Simulation summary

## Li2SiSe3 [Cmc21, no. 36]
hybrid DFT (HSE06) results
calculated least direct gap: 3.46 eV

## Co7NiSi16 [Fm-3m, no. 225]
r²SCAN+DMFT at 600 K with a fixed double counting, paramagnetic results
paramagnet's gap by DMFT: 0.0 eV
mass enhancement by DMFT: 1.10
paramagnet's largest lasting local moment along one axis by DMFT: 0.00 μB

## CuAlTe2 (copper aluminum telluride) [I-42d, no. 122]
r²SCAN+rVV10 results
energy of formation: -0.40 eV per atom

## YPtCu [Pnma]
DFT (r2SCAN) results
energy of formation: -0.87 eV per atom

## Ho6CoBi2 [P-62m, no. 189]
DFT (r2SCAN) results
density: 9.97 g/cm³
energy above competing phases: 14 meV/atom
states at Fermi level: 0.54 per eV per atom

## perovskite lanthanum scandium oxide
DFT (r2SCAN) results
energy of formation: -3.85 eV per atom

## CsTa(PO4)2 [P-3m1]
DFT (r2SCAN) results
volume: 17.3 Å³ per atom

## Ruddlesden–Popper Sr3V2O7
r²SCAN+U results
remark: not an altermagnet
spin polarisation of a current along its best direction: 0.00 %
largest altermagnetic splitting: 0.00 eV
mean altermagnetic splitting: 0.000 eV

## W2N3 [Cm], (021) surface
DFT (r2SCAN) results
surface energy: 2.52 J/m²

## Mg2SnSiN4 [I-42m, no. 121], (110)-oriented surface
r²SCAN+rVV10 results
remark: may be polar
surface energy: 2.49 J/m²

## β-NaFeO2-type magnesium silicon nitride
r²SCAN+rVV10 results
density: 3.16 g/cm³
energy above competing phases: -187 meV/atom
cohesive energy: 5.48 eV/atom
experiment: density = 3140 kg/m³ (ceramic, 300 K)

## BiInSe3 [P21/m, no. 11]
r²SCAN+rVV10 results
density: 6.67 g/cm³
energy above competing phases: 3 meV/atom
cohesive energy: 3.20 eV/atom

## wolframite indium orthotantalate [P2/c, no. 13]
DFT (r2SCAN) results
electronic permittivity by r2SCAN: 4.50

## Cd4Se3S [Pmn21, no. 31]
hybrid DFT (HSE06) results
calculated band gap: 1.72 eV

## AgTe5 [Cmcm, no. 63], (110)-oriented surface
r²SCAN+rVV10 results
work function: 4.79 eV

## Gd2O3 (gadolinium(III) oxide) [Ia-3, no. 206]
DFT (r2SCAN) results
energy of formation: -3.72 eV per atom
experiment: formation enthalpy = -1819.6 kJ/mol (298.15 K)

## Mn(NO3)2 (manganous nitrate) [Pa-3, no. 205]
r²SCAN+U results
volume: 12.5 Å³ per atom
experiment: volume = 11.85 Å³/atom (diffraction)

## Ba(SH)2 (barium bisulfide) [P-3m1, no. 164]
hybrid DFT (HSE06) results
calculated least direct gap: 4.66 eV

## Mg2MnFe3 [R-3m, no. 166]
DFT (r2SCAN) results
energy of formation: 0.17 eV per atom

## Sc3Ni3Ga [Cmcm], (130) surface, no spin
DFT (r2SCAN) results
surface energy: 1.51 J/m²

## CsAlO2 [Fd-3m]
DFT (r2SCAN) results
density: 4.75 g/cm³
energy above competing phases: -162 meV/atom
cohesive energy: 5.26 eV/atom

## BaMn2As2 [I4/mmm]
DFT (r2SCAN) results
density: 5.64 g/cm³
energy above competing phases: -183 meV/atom
cohesive energy: 3.84 eV/atom

## RbAg2I3 [Cmcm, no. 63]
r²SCAN+rVV10 results
bulk modulus: 16 GPa

## Ti2AsH [Cmcm, no. 63], (011)-oriented surface
DFT (r2SCAN) results
work function: 3.75 eV